1. As₂CNV₄ (P3̄m1): PBEsol+DMFT maximum long-time d-shell magnetic moment in the paramagnetic phase 0.306 Bohr magnetons, largest instantaneous d-shell magnetic moment 1.842 Bohr magnetons, QP mass enhancement 1.323
2. Al₃NiSc₃Si₂ (P6̄2m): PBEsol+DMFT maximum long-time d-shell magnetic moment in the paramagnetic phase 0.050 Bohr magnetons, largest instantaneous d-shell magnetic moment 0.985 Bohr magnetons, QP mass enhancement 1.040
3. ordered AlP₀.₂₅As₀.₂₅Sb₀.₅ (Amm2): HSE03 computed electronic band gap 1.1 eV
4. InGa3Al2P6 (C222): Hartree-Fock volume per atom 22 A^3/atom
5. SrBi2O4 (C2/m), -2% uniaxial strain along [001]: PET-MAD-S 1.6+D3(BJ) (machine-learned potential) volume per atom 18 A^3/atom
6. AlGeSb (P3̄m1): HSE12s+SOC volume per atom 28 A^3/atom
7. PtAg3 (Pm-3m), +3% uniaxial strain along [111]: AM05 volume per atom 16 A^3/atom
8. Ga₂Se₃ (I4₁md): GW (G0W0@r2SCAN) computed electronic band gap 3.2 eV [lab value: Ga2Se3 (β, Cc): band gap = 1.98 eV (300 K, indirect, optical absorption)]
9. Al₂As₄Ga₅Sb₃ (R3m), ε_biax = -1.5% in the (101̄0) plane, all other strains zero: PBEsol (remark: without LO-TO splitting) maximum zone-center phonon frequency (no LO-TO splitting) 375 cm⁻¹
10. TaRuAgCu (Pmmm): r2SCAN+rVV10 volume per atom 15 A^3/atom
11. BrClCs₂F₂ (I4mm): DD-PBE0 computed electronic band gap 6.6 eV
12. O₂Pb (I4₁/amd): PBEsol average DOS within approximately ±0.2 eV of the Fermi level 0.536 states/eV per atom, polycrystalline shear modulus in the Voigt-Reuss-Hill approximation 24.44 GPa, Hill-averaged Young's modulus 68.06 GPa, elastic stiffness c11 181.0 GPa, elastic stiffness c12 48.38 GPa, elastic stiffness c13 90.15 GPa
13. CsErS₂ (R3̄m): r2SCAN0 total magnetic moment per atom 0.8 μB per atom
14. CuGe₂La₂Pd (P6̄m2), at p = 6 GPa: r2SCAN+SOC volume per atom 21 A^3/atom
15. Br₄I₂MgTh (C2/m): DD-r2SCANH computed electronic band gap 5.3 eV
16. Al₅Co₄Ta (P4/mmm): HSE06 (remark: doubtful: it includes the strain energy of another functional's geometry) E_f -0.4 eV/atom
17. CoLaPdTi₂ (I4mm): MS-B86bl E_f -0.4 eV/atom
18. Ag2HgSnSTe3 (Cm), at 2 GPa: PET-OMat-S (machine-learned potential) (remark: without LO-TO splitting) maximum zone-center phonon frequency (no LO-TO splitting) 296 cm⁻¹
19. Br₂Cl₄Cs₂Pb (I4/mmm), in the unit cell of Cs₂GeCl₄Br₂: HSE06 computed direct gap Eg,dir 2.056 eV
20. AlIr (P4/mmm): r2SCAN+SOC E_f -1.0 eV/atom [lab value: AlIr (Pm-3m): formation enthalpy = -185 kJ/mol, or -0.961 eV per atom (give or take 0.018, by direct synthesis calorimetry)]
21. CsF₆PtRb (P312): SOGGA lowest optical phonon frequency at Γ (imaginary shown as negative) -44.11 cm⁻¹
22. GaInSe₄Zn (I4̄): PBEsol lowest optical phonon frequency at Γ (imaginary shown as negative) 67.54 cm⁻¹
23. ordered Sn₀.₆Si₀.₄ (Imm2), -1% [010] uniaxial strain: SevenNet-l3i5 (machine-learned potential) (remark: without LO-TO splitting) maximum zone-center phonon frequency (no LO-TO splitting) 402 cm⁻¹
24. Rb2PbSe2O8 (R-3m): r2SCAN E_f -1.3 eV/atom